DFT results

With DFT (PBEsol), we obtain for Hf2 S3 [No. 12] a DOS within ~0.2 eV of EF of 0.389 states/eV per atom, a G_VRH of 55.32 GPa, a modulus of elasticity (Hill average) of 137.9 GPa, a ν_VRH of 0.246, a longitudinal wave velocity of the polycrystalline aggregate of 4.562 km/s and a transverse acoustic velocity vT in polycrystalline form of 2.646 km/s.
With PET-OMAD-S (machine-learned potential), we obtain for Al5 Mo1 Rh2 [No. 8] a ΔEf of -0.5 eV per atom.
With r2SCAN meta-GGA, we obtain for Nb1 Pt1 [No. 166] a transverse acoustic velocity vT in polycrystalline form of 2.331 km/s and a Debye temperature ΘD from the average sound velocity of 307.1 K.
With GW (G0W0@PBE), we obtain for O8 Si3 Ti1 [No. 10] ((001)-plane biaxial strain: +1.5%) a computed lowest direct band-gap energy E_dir of 3.327 eV.
With DFT (PBEsol), we obtain for inverse Heusler Ti2FeGa (under uniaxial strain of +1.2% in the [111] direction) a DOS within ~0.2 eV of EF of 1.635 states/eV per atom, an average electron speed at the Fermi level of 1.517 10⁵ m/s, an E_strained − E_unstrained of 0.741 meV/atom and a tension-positive uniaxial stress of 1.675 GPa.
Calculations on AgAu6In2 [C2/m] with SevenNet-l3i5 (machine-learned potential) yield a lowest zone-center optical phonon frequency (negative if imaginary) of 24.96 cm^-1.
Calculations on Ta2 Ti2 W3 [No. 166] (lattice parameters set to Ta2W3Mo2 values) with DFT-LDA yield a DOS within ~0.2 eV of EF of 1.208 states/eV per atom.
With HSE06 hybrid DFT, we obtain for Cu1 S2 Sc5 Se6 [No. 160] ((0001)-plane biaxial strain: +0.5%) a V/N of 24 A^3/atom.
With WC, we obtain for Fe3 Ir1 [No. 194] a DOS within ~0.2 eV of EF of 1.208 states/eV per atom.
With DFT (PBEsol), we obtain for ZrNi3Ge2Si2 [Pm] a computed band gap of 0.0 eV.
With PET-OMat-S (machine-learned potential), we obtain for In2 Lu6 N1 [No. 225] a lowest zone-center optical phonon frequency (negative if imaginary) of 43.65 cm^-1.
Calculations on NpSi2 [C2/c] (+2% biaxial strain in the (010) plane) with DFT (PBEsol) yield a DOS within ~0.4 eV of EF of 1.871 states/eV per atom, a largest local spin magnetic moment μ_spin of 3.356 Bohr magnetons, an E_strained − E_unstrained of 12.48 meV/atom and an average in-plane stress (σxx + σyy)/2 (tensile > 0) of 5.456 GPa.
With r2SCAN+D3(BJ), we obtain for C20H20F6O4PS12 [No. 2] (under uniaxial strain of -0.75% in the [010] direction) a distance from hydrogen to the furthest atom in its first coordination sphere of 1.096 Å.
With r2SCAN+rVV10, we obtain for Mo1 N2 Nb1 [No. 166] (P = 3 GPa) a DOS within ~0.2 eV of EF of 0.663 states/eV per atom and an average electron speed at the Fermi level of 5.305 10⁵ m/s.
With DFT-LDA, we obtain for Co2 Cu3 Zr3 [No. 189] a DOS within ~0.2 eV of EF of 0.921 states/eV per atom.
Calculations on Ag4 Fe1 Sc5 [No. 123] with PET-OMat-S (machine-learned potential) yield a lowest zone-center optical phonon frequency (negative if imaginary) of 45.60 cm^-1.
With DFT (PBEsol), we obtain for Ba3 O7 V2 [No. 139] (AFM, alternating (110) planes) a computed band gap of 0.0 eV.
With PET-MAD-S 1.6 (machine-learned potential), we obtain for Au4 Cd3 Sc2 [No. 164] a V/N of 19 A^3/atom.
Calculations on Cd2 Pb1 Se1 Te2 [No. 156] (P = 1 GPa) with HSE06 hybrid DFT yield a computed band gap of 1.1 eV.
Calculations on beta-lithium orthotantalate (P = 10 GPa) with DFT (PBEsol) yield a V/N of 9 A^3/atom. Experiment gives Li3TaO4 (C2/c) at ambient pressure a volume of 9.39 Å³/atom (diffraction).
With r2SCAN meta-GGA, we obtain for Ge1 In1 Pt5 [No. 123] ((001)-plane biaxial strain: +0.75%) a lattice strain perpendicular to the (001) planes of -0.877 %.
Calculations on Al1 Hf2 Nb1 O8 [No. 119] with r2SCAN meta-GGA yield a conduction-band effective mass of 1.21 m_e.
Calculations on Cd4HgO5 [I4/m] with DFT (PBEsol) yield a power reflection coefficient at 589 nm of 26.25 %, an index of refraction at 589 nm of 2.893, an index of refraction at 193 nm of 1.821 and an optical extinction coefficient at a wavelength of 193 nm of 1.293.
Calculations on tantalum monocarbide [No. 194] (wurtzite input cell) with PET-MAD-S 1.6 (machine-learned potential) yield a ΔEf of -0.6 eV per atom. Measurements on TaC (Fm-3m) find a formation enthalpy of -34 kcal/mol (298 K).